Simulation summary

| Compound | Symmetry | Case | Functional | Result | measured |
|---|---|---|---|---|---|
| NiSi(BO₃)₂ | R3̄, No. 148 | - | r²SCAN+U | atomic volume 8.1 Å3/atom | - |
| Mn₂MoN₃ | P6₃/mmc, No. 194 | - | r²SCAN | calculated band gap E_g 0.00 eV | - |
| Na₂FeTeO₆ | P1̄, No. 2 | - | PBE | magnetization M 0.00 Bohr magnetons per atom | - |
| Ca₂NiCoO₆ | P2₁/c, No. 14 | - | r²SCAN | atomic volume 10.0 Å3/atom | - |
| Ca₂Ni₉ZnH | Cmm2, No. 35 | - | r²SCAN | calculated band gap E_g 0.00 eV | - |
| Li2In2SnSi | I-42d | - | r²SCAN | formation energy -0.25 eV atom⁻¹ | - |
| Ba₂MnOF₅ | Cmmm, No. 65 | - | r²SCAN+U | formation energy -3.44 eV atom⁻¹ | - |
| KMn₂CrO₆ | Cmcm, No. 63 | transition: Curie | r²SCAN+U fit to orders | Curie-Weiss temperature from energy mapping 92 K; spin-wave bandwidth from exchange constants fitted to magnetic orderings 33 meV | - |
| Tl2Cu2TiS4 | P42/mcm | - | HSE06 | calculated band gap E_g 1.81 eV | - |
| Y4Fe3O12 | C2 | - | r²SCAN+U | density 5.20 g/cm3; decomposition energy (negative if stable) 91 meV per atom | - |
| Zr₃Be₅Zn | Amm2, No. 38 | - | r²SCAN | compression modulus 122 GPa | - |
| rocksalt mercury(II) selenide | Fm3̄m, No. 225 | - | r²SCAN | atomic volume 23.6 Å3/atom | HgSe (F-43m): volume 28.15 Å³/atom (diffraction) |